DFT results

Calculations on HfSnTe2Se2 in C2 with r²SCAN yield a lattice constant a of 8.869 Å, a lattice constant b of 11.15 Å, a lattice constant c of 6.220 Å, a density of 5.346 g/cm³, a mean distance to the nearest neighbour of 2.599 Å and a β of the conventional cell of 134.2 °.
Calculations on trigonal barium disilicide in P-3m1 (+3% [11-20]/[0001] shear strain) with PBE+D3 (remark: doubtful) yield a mean Fermi velocity of 5.798 10⁵ m/s.
With HSE06@PBE, we obtain for Li2TaNbO6 in C2 (+2.4% uniaxial deformation along [010]) a calculated band gap of 5.7 eV.
With PBE+D3(BJ), we obtain for Al4Te2SeS in P3m1 a calculated band gap of 0.9 eV.
With r²SCAN+rVV10, we obtain for TiMoSSe3 in P3m1 (at the lattice parameters of WMoSSe3) a density of states within about 0.2 eV of the Fermi level of 0.149 states/eV per atom.
With GGA-PBE, we obtain for IrSnO4 in Cmmm ((100) plane strained biaxially by +2%) a lattice constant a of 6.593 Å, a lattice constant b of 6.795 Å, a lattice constant c of 3.296 Å, a density of 8.433 g/cm³, a mean distance to the nearest neighbour of 2.036 Å and a shortest distance from Ir to its first shell of neighbours of 2.005 Å.
With vdW-DF2, we obtain for Ti3VB4 in Pm a volume of 11 Å³ per atom.
With GGA-PBE, we obtain for MnFePtCo5 in Pmmm (-1% uniaxial strain along [010]) a longest distance from Pt to its first shell of neighbours of 2.618 Å and a mean transverse strain of 0.321 %.
Calculations on ZrNbSi2 in Pmmm (at a pressure of 5 GPa) with WC yield a calculated band gap of 0.0 eV.
With GGA-PBEsol, we obtain for ZrSi5Ge5C in Cm an energy of formation of 0.1 eV per atom.
With PET-OMAD-S (machine-learned potential), we obtain for Sc2GaAlN4 in P4/mmm a volume of 10 Å³ per atom.
With PBE+U, we obtain for BaMnIn4O8 in Imm2 a net moment of 0.4 μB per atom.
With PBE+U, we obtain for GdMn6Sn6 in P6/mmm a lattice constant a of 5.460 Å and a lattice constant c of 9.004 Å. As measured, it has a = 5.54, c = 9.032 Å (hexagonal HfFe6Ge6 type, single crystal, single-crystal X-ray diffraction).
With GGA-PBEsol, we obtain for Mg3NiO4 in Pm-3m (remark: not the ground state) an elastic constant C44 of 121.4 GPa, a Poisson's ratio (Hill average) of 0.232, a longitudinal speed of sound in a polycrystal of 8.628 km/s, a transverse speed of sound in a polycrystal of 5.094 km/s and an elastic Debye temperature of 805.6 K.
Calculations on Li8GeO6 in P63cm (-1% uniaxial strain along [1-100]) with GGA-PBEsol yield a hole mass (harmonic mean over directions) of 2.176 m_e, an energy relative to the unstrained cell of 0.370 meV/atom and a uniaxial stress, positive in tension of -1.255 GPa.
Calculations on epsilon-iron monosilicide in P213 (-3% axial strain along [001] at fixed cross-section) with GGA-PBE yield a mean distance to the nearest neighbour of 2.259 Å, a shortest distance from Si to its first shell of neighbours of 2.259 Å and a longest distance from Si to its first shell of neighbours of 2.756 Å.